compound; space group; system; method; remark; result; experimental value
BiLa3O8PbS3; Cc, no. 9; -; HSE06 with spin-orbit coupling; -; Eg^dir − Eg (HSE06+SOC) 0.00 eV; -
AlIrSr2; R3m, no. 160; -; r2SCAN meta-GGA; -; average volume per atom 33 A^3/atom; -
NbO6ScTi; P42, no. 77; -; r2SCAN meta-GGA; -; "ε_inf 5.53; lowest zone-center optical phonon frequency 78 cm-1; maximum phonon frequency ω_max at Γ (with NAC) 832 cm-1; mean infrared-active phonon frequency 215 cm-1"; -
HfS2; Pca21; -; r2SCAN+rVV10; -; "density 6.87 g/cm3; cohesive energy of the solid 5.97 eV per atom"; HfS2 (P-3m1): density = 6.03 g/cm³
Cl6RbV; R-3, no. 148; -; r2SCAN, of the electrons alone; -; "birefringence Δn 0.092; refr. index 2.296"; -
AlGaGeO5; Cc, no. 9; -; r2SCAN, averaged at 300 K; -; average hole effective mass 2.33 m_e; -
ORb2; P-3m1, no. 164; -; r2SCAN meta-GGA; -; "energy separation between the highest and second-highest valence bands at the VBM k-point 0.12 eV; smallest vertical gap to the next band up among states near the conduction band edge 3.61 eV; smallest separation ΔE_min to the next band for near-edge hole states 0.03 eV; r2SCAN-calculated average conduction-band effective mass parallel to the layers 0.38 m_e"; -
Al2MgS4; I-42m, no. 121; -; DFT (PBEsol); -; net magnetic moment μ 0.0 μB/atom; -
CuS2Ti; R3m, no. 160; -; r2SCAN meta-GGA; the magnetic order is undecided; "largest atomic magnetic moment 0.16 Bohr magnetons; saturation magnetization 0.04 T; absolute spin polarisation at the Fermi level 20 %; energy of the lowest non-ferromagnetic order relative to the ferromagnetic state 1 meV per magnetic atom"; -
L12 Mg3Sn; -; -; r2SCAN meta-GGA; -; formation energy from the elements -0.1 eV per atom; -
Cl4CsIn; Pnma, no. 62; -; r2SCAN+rVV10; -; "density 3.18 g/cm3; energy relative to the most stable decomposition products 62 meV atom⁻¹; cohesive energy of the solid 3.22 eV per atom"; -
Ag2H2Li3; R-3m, no. 166; -; vdW-DF3-opt2; -; average volume per atom 12 A^3/atom; -
AgCl6Cs2Sb double perovskite; -; -; HSE06+D3; -; average volume per atom 30 A^3/atom; volume = 30.32 Å³/atom (213 K, diffraction)
Rh2S3; R-3c, no. 167; temperature: 300; r2SCAN meta-GGA; -; "maximum directional lattice thermal conductivity at room temperature from the Boltzmann transport equation with r2SCAN 27.78 W/mK; r2SCAN BTE phonon thermal conductivity κph in the direction of poorest heat conduction at room temperature 25.13 W/mK; ratio of κL in the most conductive direction to that in the least conductive at room temperature (Boltzmann transport, r²SCAN) 1.11; direction-averaged phonon thermal conductivity of the isotopically pure crystal at room temperature from the Boltzmann transport equation with r2SCAN 26.19 W/mK; mean fractional phonon linewidth ⟨Γ/ω⟩ at room temperature from r²SCAN 0.4 %; coherence fraction κC/(κP + κC) at room temperature from r2SCAN BTE calculations 0.0 %"; -
LiMg4Sb3; P-31m, no. 162; -; r2SCAN+rVV10; -; average volume per atom 25 A^3/atom; -
CoLa2NiO6; R-3, no. 148; -; r2SCAN+U; -; formation energy from the elements -2.5 eV per atom; -
InLi2Sn; Fm-3m, no. 225; -; r2SCAN meta-GGA; -; formation energy from the elements -0.3 eV per atom; -
PtSiTa; Pnma, no. 62; -; PBEsol, quasi-harmonic to first order; -; "mean linear thermal expansivity at room temperature calculated with the PBEsol functional 8.2 ppm/K; average linear thermal expansion coefficient from 300 to 1000 K calculated with PBEsol 8.8 ppm/K; mode-averaged Grüneisen parameter at room temperature calculated with the PBEsol functional 2.31; PBEsol thermal pressure coefficient at room temperature 5.91 MPa/K"; -
Tl3BiSe3; R3m; -; r2SCAN meta-GGA; -; average volume per atom 32 A^3/atom; -
BeClI; C2/m, no. 12; -; r2SCAN+rVV10; -; average volume per atom 30 A^3/atom; -
KSeO2F; P21/m; -; HSE06, of the electrons alone, at long wavelengths; -; "birefringence Δn 0.091; refr. index 1.495"; -
Ge2MgSr2; P4/mbm, no. 127; -; r2SCAN meta-GGA; -; "density 4.15 g/cm3; energy relative to the most stable decomposition products 128 meV atom⁻¹; cohesive energy of the solid 3.16 eV per atom; N(EF) 0.49 per eV per atom"; -
Ba2Cl6Zn; P-3, no. 147; -; r2SCAN+rVV10; -; "density 4.12 g/cm3; cohesive energy of the solid 4.02 eV per atom"; -
Br2LaY; P-3m1, no. 164; -; DFT (PBEsol); -; "phonon-limited electrical resistivity at room temperature in the lowest-resistivity direction 18.19 μΩ·cm; maximum-to-minimum directional resistivity ratio 7.68; electron-phonon resistivity at 77 K in the Ziman approximation 4.69 μΩ·cm; temperature coefficient of the phonon-limited resistivity at room temperature 0.35 % per K; Drude relaxation time at room temperature 24.3 fs; plasma frequency (PBEsol) 2.81 eV"; -
LiS2Sb; Fdd2, no. 43; -; DD-r2SCANH with spin-orbit coupling; -; calculated energy band gap 0.7 eV; -
CsCu2Se2; Pmm2, no. 25; wavelength: 633, thickness: 10; r2SCAN meta-GGA; -; "lowest plasma energy ħω_p over all polarisations 0.08 eV; width of the transparency window above the lowest plasmon 1.23 eV; 633 nm reflectivity 22 %; localised surface plasmon Q factor (−ε1/ε2) for 633 nm light 0.00; perceptual lightness L* 32; a* value 31"; -
Cu2HfTe3; C2/m, no. 12; -; r2SCAN meta-GGA; -; static dielectric constant 18; -
Ca5Rh6Sb6; Im-3m, no. 229; -; DFT (PBEsol); -; "mean linear thermal expansion coefficient at room temperature (full QHA, PBEsol) 11.7 ppm/K; magnitude ratio of negative to positive mode contributions to the CTE at room temperature (PBEsol) 0.0 %"; -
rhombohedral BiAlO3; R3c; -; r2SCAN meta-GGA; -; "rigidity modulus 72 GPa; elastic modulus 183 GPa"; -
SmIr3B2; P6/mmm; -; isotropic Eliashberg theory in r2SCAN; -; Tc obtained from the isotropic Eliashberg equations with the r²SCAN functional 4.7 K; -
Nb3O10Pb2Tl; Pmc21, no. 26; -; DD-r2SCANH with spin-orbit coupling; -; bandgap difference (lowest direct − fundamental, DD-r2SCANH) 0.93 eV; -
CrF8Zn; R-3, no. 148; -; r2SCAN+rVV10; -; net magnetic moment μ 0.0 μB/atom; -